| crystal | space group | case | functional | average volume per atom [A^3/atom] | measured |
|---|---|---|---|---|---|
| corundum-type rhodium sesquioxide | - | +1.5% isotropic strain within the (10-10) plane | MACE-MPA-0+D3(BJ) (machine-learned potential) | 10.9 | - |
| Ge₂SeTe | P4/mmm | - | PET-MAD-S 1.6 (machine-learned potential) | 24.6 | - |
| Ga₅P₂As₂Sb | R3m | - | DFT (PBE) | 23.7 | - |
| Ga₂TeSe | R3m | - | DFT-LDA | 26.4 | - |
| CoBaSb | Pnma | - | DFT (PBE) | 30.7 | - |
| ReTeMoO9 | Amm2 | - | SevenNet-l3i5 (machine-learned potential) | 15.8 | - |
| CoFePt2Ni4 | Pmmm | - | TPSS | 12.0 | - |
| Sn3Si2 | R3m | - | DFT (PBE) | 30.0 | - |
| lithium tetrachlorogallate | C2/m | - | PBE+D3(BJ) | 21.1 | - |
| NiPtPdFe₃ | P3m1 | - | EAM (force field) | 12.1 | - |
| CsCl-type ZnAu | - | - | PBE+D3(BJ) | 15.5 | volume = 16.23 Å³/atom (diffraction) |
| WMoS₄ | P-6m2 | -1% isotropic strain within the (0001) plane | PBE+D3(BJ) | 17.1 | - |
| WS2 | Pnma | - | DFT (PBEsol) | 17.6 | WS2 (R3m): volume = 17.74 Å³/atom (diffraction) |
| ZnCdMg₆O₈ | P4/mmm | +1.5% isotropic strain within the (001) plane | PET-MAD-S 1.6 (machine-learned potential) | 10.2 | - |
| Mg4Zn3O7 | R-3m | +1.5% uniaxial strain along [1-100] | r2SCAN meta-GGA | 9.6 | - |
| La2ScAlO6 | P4/mmm | - | SevenNet-l3i5 (machine-learned potential) | 12.2 | - |
| Zn₃CdMgTe₅ | R3m | - | MACE-MPA-0+D3(BJ) (machine-learned potential) | 30.8 | - |
| Co₄MnLi₅O₁₀ | C2/m | - | PBE+U | 8.4 | - |
| Zn₄CdSe₅ | R3m | - | Stillinger-Weber (force field) | 23.7 | - |
| MnNbN | I4₁md | +2% isotropic strain within the (001) plane | PET-OMat-S (machine-learned potential) | 12.7 | - |
| In₄NP₃ | R3m | uniaxial strain ∥ [1-100]: -1% | DFT (PBE) | 23.7 | - |
| tungsten mononitride | P6₃/mmc | -3% isotropic strain within the (0001) plane | DFT (PBEsol) | 9.6 | unstrained WN (P-6m2): volume = 10.23 Å³/atom (diffraction) |
| Al₄CuIr | Cmmm | - | PET-OMat-S (machine-learned potential) | 16.8 | - |
| AlGa₂YN₄ | P3m1 | - | PET-OMAD-S (machine-learned potential) | 12.7 | - |
| Al₂BiLaO₆ | I-42m | - | PBE+D3 | 10.9 | - |
| HfSnO4 | Cmmm | +2.4% biaxial strain in the (001) plane | DFT (PBE) | 13.2 | - |
| In₂Sc₂YN₅ | Imm2 | - | PET-MAD-S 1.6+D3(BJ) (machine-learned potential) | 12.4 | - |
| GaCdMg | I-4m2 | - | DFT (PBEsol) | 22.8 | - |
| V₃WSeTe₇ | Pm | -0.5% isotropic strain within the (001) plane | r2SCAN+rVV10 | 24.0 | - |
| Ga₂In₂Se₃Te | Cm | +2% isotropic strain within the (100) plane | PBE+D3(BJ) | 28.9 | - |
| Pt₄NiCo₃ | Im-3m | - | PET-OMat-S (machine-learned potential) | 13.5 | - |
| Ti4CN3 | Pm-3m | at 7.5 GPa | r2SCAN meta-GGA | 9.4 | - |